{"compound": "Lu2ReAl3", "space_group": "P63/mmc", "system": "(11-20) surface", "method": "r2SCAN meta-GGA", "work function φ [eV]": 3.90}
{"compound": "MgGaAl2", "space_group": "P4/mmm", "system": "(113) surface", "method": "r2SCAN meta-GGA", "work function φ [eV]": 3.96}
{"compound": "Ba5Ni2Bi", "space_group": "I4/mcm", "system": "(112) surface", "method": "r2SCAN meta-GGA", "work function φ [eV]": 2.16}
{"compound": "Pt2Ge", "space_group": "P-3", "system": "(10-10) surface", "method": "r2SCAN meta-GGA", "work function φ [eV]": 4.95}
{"compound": "Ta4WGe3", "space_group": "I4/mcm", "system": "(321) surface", "method": "r2SCAN meta-GGA", "work function φ [eV]": 4.39}
{"compound": "Bi3TeS2", "space_group": "P-3m1", "system": "(0001) surface", "method": "r2SCAN+rVV10", "work function φ [eV]": 5.27}
{"compound": "NbPt", "space_group": "P4/nmm", "system": "(001) surface", "method": "r2SCAN meta-GGA", "work function φ [eV]": 4.61}
{"compound": "BaCuGe", "space_group": "C2/m", "system": "(110) surface", "method": "r2SCAN meta-GGA", "work function φ [eV]": 2.35}
{"compound": "Sc3ZrGaSi2Te", "space_group": "Cmcm", "system": "(010) surface", "method": "r2SCAN+rVV10", "work function φ [eV]": 3.92}
{"compound": "Ti2NCl2", "space_group": "P-3m1", "system": "(0001) surface", "method": "r2SCAN meta-GGA", "work function φ [eV]": 4.38}
{"compound": "Ba3AgRu2O9", "space_group": "P63/mmc", "system": "(10-10) surface", "method": "r2SCAN meta-GGA", "work function φ [eV]": 3.99}
{"compound": "Lu2Hf3", "space_group": "P21/m", "system": "(010) surface", "method": "r2SCAN meta-GGA", "work function φ [eV]": 3.92}
{"compound": "V4Mn2CoSi", "space_group": "R-3m", "system": "(0001) surface", "method": "r2SCAN meta-GGA", "work function φ [eV]": 4.51}
{"compound": "ordered Hf0.75Zr2.25O", "space_group": "R32", "system": "(01-15) surface", "method": "r2SCAN meta-GGA", "work function φ [eV]": 3.27}
{"compound": "FePd6", "space_group": "C2/m", "system": "(001) surface", "method": "r2SCAN meta-GGA", "work function φ [eV]": 4.67}
{"compound": "Sr3Mg8Rh4", "space_group": "Fm-3m", "system": "(110) surface", "method": "r2SCAN meta-GGA", "work function φ [eV]": 2.85}
{"compound": "KZr2O2N", "space_group": "P-3m1", "system": "(0001) surface", "method": "r2SCAN meta-GGA", "work function φ [eV]": 2.66}
{"compound": "LaMnSi", "space_group": "P4/nmm", "system": "(001) surface", "expt.": "LaMnSi (P4/nmm): work function = 3.2 eV", "method": "r2SCAN meta-GGA", "work function φ [eV]": 2.40}
{"compound": "titanium disilicide (TiSi2)", "space_group": "I4/mmm", "system": "(110) surface", "expt.": "TiSi2 (Fddd): work function = 3.95 eV", "method": "r2SCAN meta-GGA", "work function φ [eV]": 3.85}
{"compound": "La3GeTe2", "space_group": "Fddd", "system": "(102) surface", "method": "r2SCAN+rVV10", "work function φ [eV]": 3.01}
{"compound": "Ti3AlN", "space_group": "Cmcm", "system": "(011) surface", "method": "r2SCAN meta-GGA", "work function φ [eV]": 3.84}
{"compound": "CuTe", "space_group": "P-3m1", "system": "(0001) surface", "method": "r2SCAN+D4", "work function φ [eV]": 5.12}
{"compound": "Cu3Ti3O8", "space_group": "P4332", "system": "(100) surface", "method": "r2SCAN meta-GGA", "work function φ [eV]": 4.89}
{"compound": "ZrSi2-type titanium digermanide", "system": "(041) surface", "method": "r2SCAN meta-GGA", "work function φ [eV]": 4.69}